## BaLa3As3S (P-6m2, No. 187)
MACE-MPA-0 (machine-learned potential) results
heat of formation: -1.45 eV per atom

## ordered Cd0.5Hg0.5Te (P3m1, No. 156)
mBJ results
effective mass of electrons: 0.07 m_e

## YScIn2N4 (Pm, No. 6), +3% biaxial strain in the (001) plane
DFT (r2SCAN) results
remark: doubtful
strain energy: 27.39 meV/atom

## ordered Sc0.5Al0.5N (R-3m, No. 166)
PET-OMAD-S (machine-learned potential) results
heat of formation: -1.67 eV per atom

## K8LiAlP4 (C2/m, No. 12), +1.5% biaxial strain in the (010) plane
SevenNet-l3i5 (machine-learned potential) results
strain energy: 1.294 meV/atom
mean in-plane stress (negative in compression): 0.364 GPa

## Ga2SbBr (P-6m2)
DFT (LDA) results
electronic DOS in a window of about ±0.2 eV centered on the Fermi energy: 0.227 states/eV per atom

## LaYSc2O6 (Pm, No. 6)
DFT (PBE) results
lattice constant a: 6.163 angstrom
cell length b: 3.639 angstrom
lattice parameter c: 6.199 angstrom
theoretical density: 4.955 g cm⁻³
mean nearest-neighbour distance: 2.129 angstrom
β angle of the conventional unit cell: 94.15 degrees

## Pb2SnSe3 (P-3m1, No. 164)
PW91 results
average volume per atom: 29.2 Å³/atom

## SnWS5 (I4mm, No. 107)
DFT (PBE) results
remark: doubtful: it includes the strain energy of another functional's geometry
heat of formation: -0.14 eV per atom

## β-trigermanium tetranitride (P6_3/m, No. 176), -0.5% biaxial strain in the (0001) plane
DFT (PBEsol) results
computed lowest direct band-gap energy E_dir: 1.797 eV

## Y2GaInN4 (I-4m2, No. 119), on the lattice of Y2ScInN4
AM05 results
remark: doubtful
directional harmonic mean hole mass ⟨1/m_h*⟩⁻¹: 0.391 m_e

## Sc2InAlN4 (Cm)
DFT (PBE) results
lattice constant a: 10.50 angstrom
cell length b: 3.163 angstrom
lattice parameter c: 5.460 angstrom
theoretical density: 5.342 g cm⁻³
mean nearest-neighbour distance: 2.173 angstrom
β angle of the conventional unit cell: 99.49 degrees

## LaCuOSe (P4/nmm)
AM05 results
remark: doubtful: it includes the strain energy of another functional's geometry
heat of formation: -1.98 eV per atom

## Be3CdO4 (Pm, No. 6)
DFT (PBEsol) results
lowest zone-center optical phonon frequency (negative if imaginary): 113.8 1/cm
average ε_∞: 3.924
long-wavelength refractive index n_∞ averaged over polarisation directions: 1.981

## ordered Si0.375Ge0.625 (Pm, No. 6)
DFT (PBE) results
average volume per atom: 22.5 Å³/atom

## TaSiC2 (P3m1), P3m1 order with 12% unlike pairs
PET-OMAD-S (machine-learned potential) results
average volume per atom: 12.2 Å³/atom

## RuPtNi2Ge4 (Pm, No. 6)
DFT (r2SCAN) results
remark: doubtful: it includes the strain energy of another functional's geometry
heat of formation: -0.32 eV per atom

## Fe3MnPtNi (P4mm, No. 99), -2.25% biaxial strain in the (001) plane
LDA (VWN) results
remark: doubtful
electronic DOS in a window of about ±0.2 eV centered on the Fermi energy: 0.992 states/eV per atom
spin polarization near the Fermi level: 0.42 %
largest local magnetic moment (spin contribution): 2.496 Bohr magnetons

## 4H-stannic selenide (P6_3mc, No. 186), -4.5% biaxial strain in the (0001) plane
hybrid DFT (HSE06) results
computed band gap E_g: 0.63 eV
experimental value: unstrained SnSe2 (trigonal, P-3m1): band gap = 0.97 eV (indirect)

## Fe2Sn (Cmmm, No. 65)
DFT (PBE) results
electronic DOS in a window of about ±0.4 eV centered on the Fermi energy: 0.942 states/eV per atom
largest local magnetic moment (spin contribution): 2.100 Bohr magnetons

## In3GaAs2Bi2 (R3m, No. 160)
DFT (LDA) results
remark: doubtful: so small a gap may close between the k-points
computed band gap E_g: 0.04 eV

## Ta2NbVO10 (Pm, No. 6)
HSEsol results
computed band gap E_g: 2.91 eV

## wurtzite Si0.5Ge0.5, +2% uniaxial strain along [1-100]
DFT (LDA) results
remark: without LO-TO splitting
highest optical phonon frequency at Γ: 411 1/cm
experimental value: Si0.5Ge0.5 (diamond-type random alloy, Fd-3m): highest zone-centre phonon = 490 cm⁻¹ (film, 300 K, Raman scattering)

## ZnSiN2 (P3m1), +3% biaxial strain in the (11-20) plane
DFT (PBE) results
lowest zone-center optical phonon frequency (negative if imaginary): 163.4 1/cm